DFT results

1. Zn3CdO2S2 (C2), +1% biaxial strain in the (001) plane: HSE computed energy gap 2.10 eV
2. Ta<sub>3</sub>Nb<sub>3</sub>As<sub>3</sub>Sb<sub>2</sub>P (C2, #5), -2.25% biaxial strain in the (001) plane: HSE computed energy gap 0.00 eV
3. CuVO<sub>3</sub> (Cmcm, #63): HSE (remark: doubtful) computed energy gap 1.32 eV
4. LaZn<sub>4</sub>Si<sub>3</sub> (P4/mmm, #123): r²SCAN+SOC computed energy gap 0.00 eV
5. C<sub>2</sub>HgN<sub>2</sub> (I-42d, #122), at 0.5 GPa: r²SCAN+D3(BJ) computed energy gap 4.95 eV
6. Sc<sub>2</sub>AgGa<sub>3</sub> (P3m1, #156): r²SCAN computed energy gap 0.00 eV
7. KNaMg<sub>2</sub>Si<sub>4</sub>O<sub>10</sub>F<sub>2</sub> (C2/m, #12), -3% uniaxial strain along [100]: HSE computed energy gap 7.28 eV
8. TaNbWC<sub>2</sub> (P2/m, #10): r²SCAN computed energy gap 0.00 eV
9. In3AlSbAs3 (Pmm2), at 2 GPa: r²SCAN+rVV10+SOC computed energy gap 0.40 eV
10. Hf<sub>10</sub>PbSi (C2/m, #12), on the lattice of Ti10PbSi: HSE12s computed energy gap 0.00 eV
11. 1T-hafnium(IV) sulfide (P-3m1, #164): evGW0@r²SCAN computed energy gap 2.17 eV; vs experiment: band gap = 1.99 eV (1T, CdI2-type, 300 K, optical absorption)
12. tungsten triselenide (P2<sub>1</sub>/c, #14): HSE computed energy gap 0.00 eV